Simulation summary

Crystal  Space group  System  Method  Remark  Result  experiment
Sr$_{3}$SeTe$_{2}$  No. 71  (100) slab, 9.1 Å film  SevenNet-0 (machine-learned potential)  -  specific surface energy 0.52 J/m2  -
Li$_{4}$ZrTiO$_{6}$  No. 5  -  rigid-ion Morse (force field)  -  largest normal-mode wavenumber at the simulation cell's Brillouin-zone center 841.6 cm-1; mixing energy relative to Li$_{2}$TiO$_{3}$ and Li$_{2}$ZrO$_{3}$ in the C2/c structure -0.996 meV per atom  -
Y$_{4}$Zr$_{3}$O$_{12}$  No. 2  vanadium at the Zr position (site 2 of 2), 1 in 6  HISS  -  calculated max. energy gap near E$_{F}$ 4.429 eV; calculated gap between the highest occupied and lowest unoccupied levels 4.429 eV; total spin moment per cell 1 μB; largest local magnetic moment (spin contribution) 0.835 μB  -
GaB$_{3}$N$_{2}$P$_{2}$  No. 8  -  rVV10  -  density of states N(E) averaged over approximately E$_{F}$ ± 0.4 eV 0.108 states/eV per atom  -
YAlGe$_{2}$O$_{7}$  No. 5  neutral native O interstitial, 33-atom cell, from the pure elements  LAK  doubtful: it includes the strain energy of another functional's geometry  E$_{f}$ 1.37 eV  -
HfPdAu$_{2}$  No. 59  -  DFT-LDA  -  density of states N(E) averaged over approximately E$_{F}$ ± 0.2 eV 0.401 states/eV per atom  -
Sc$_{2}$AgSi$_{2}$  No. 127  neutral Xe at an interstitial site, 30-atom cell, from the pure elements  SevenNet-0 (machine-learned potential)  -  E$_{f}$ 8.15 eV  -
TiRhPdGa  No. 119  Sn at the Ga position, 1 in 8  GGA-PBEsol  -  energy of substitution 0.62 eV  -
Hf3IrAu2Al3  P31m  -  vdW-DF3-opt2  -  density of states N(E) averaged over approximately E$_{F}$ ± 0.4 eV 0.545 states/eV per atom  -
RuIr$_{5}$Ga$_{4}$  No. 123  -  GGA-PBEsol  -  density of states N(E) averaged over approximately E$_{F}$ ± 0.2 eV 0.507 states/eV per atom; arithmetic mean of the Voigt and Reuss shear moduli 93.44 GPa; Young's modulus (Voigt–Reuss–Hill average) 250.5 GPa; elastic stiffness constant C$_{11}$ 465.9 GPa; elastic stiffness constant C$_{12}$ 112.7 GPa; elastic stiffness constant C$_{13}$ 228.2 GPa  -
SiGe  No. 91  -  DFT-LDA  -  mean atomic volume 20.6 Å3/atom  -
CuZrP$_{2}$  No. 129  -  BLYP  doubtful: it includes the strain energy of another functional's geometry  formation energy per atom -0.61 eV/atom  -
SrScCuTe3  Cmcm  (110) surface, 12.1 Å film  GGA-PBEsol  -  ionisation energy 4.46 eV  -
Cs$_{2}$Li$_{3}$I$_{5}$  No. 12  (010) slab, 4.7 Å film  DFT-LDA  -  conduction band minimum below the vacuum level 1.66 eV  -
Ta2Ir5RuSi4  I4/mmm  -  GGA-PBEsol  doubtful: the average over energy may be far from the value at the Fermi level itself, and can even change the other way  density of states N(E) averaged over approximately E$_{F}$ ± 0.4 eV 0.482 states/eV per atom  -
LaCu$_{2}$P$_{2}$  No. 129  (100) slab, 8.4 Å film  r²SCAN+SOC  -  density of states N(E) averaged over approximately E$_{F}$ ± 0.2 eV 0.200 states/eV per atom  -
Zr$_{2}$Ni$_{7}$  No. 12  (001) slab, 6.0 Å film  GGA-PBEsol  -  density of states N(E) averaged over approximately E$_{F}$ ± 0.2 eV 1.506 states/eV per atom  -
Cs$_{2}$TaBr$_{6}$  No. 164  (0001) slab, 12.5 Å film  MS0  -  density of states N(E) averaged over approximately E$_{F}$ ± 0.2 eV 1.268 states/eV per atom  -
Zr$_{2}$N$_{2}$Te  No. 63  -  r²SCAN  -  density ρ 6.698 g/cm³; mean distance to the closest neighbouring atom 2.348 Å; average distance between Te and its 12 nearest neighbours 3.249 Å  -
zirconium(IV) selenide  No. 29  (100) slab, 10.0 Å film  HSE06@PBE  -  conduction band minimum below the vacuum level 2.83 eV  ZrSe2 (P-3m1): electron affinity 5.02 eV ((001) face, photoemission threshold minus known band gap)
Zr3Hf2TiGeSi2  Amm2  -  DFT-LDA  doubtful: it includes the strain energy of another functional's geometry  mixing energy relative to Zr$_{3}$Ti$_{3}$GeSi$_{2}$ and Zr$_{3}$Hf$_{3}$GeSi$_{2}$ in the P$\bar{6}$2m structure 4.796 meV per atom  -
RuCo$_{2}$Ni$_{3}$Al$_{6}$  No. 10  In at the Al position (site 2 of 3), 4.17% In  HISS  -  density of states N(E) averaged over approximately E$_{F}$ ± 0.4 eV 0.235 states/eV per atom; spin polarization near E$_{F}$ 3.74 %; total spin moment per cell 10.21 μB; largest local magnetic moment (spin contribution) 1.486 μB  -
BaSr2Ti3O9  P-3m1  neutral Ti vacancy (site 1 of 2), 30-atom cell  r²SCAN  -  total spin moment per cell 4 μB; largest local magnetic moment (spin contribution) 0.568 μB  -
YSc$_{2}$GaN$_{4}$  No. 6  -  HSE  -  lattice parameter a 4.828 Å; cell length b 3.586 Å; c-axis lattice parameter 6.404 Å  -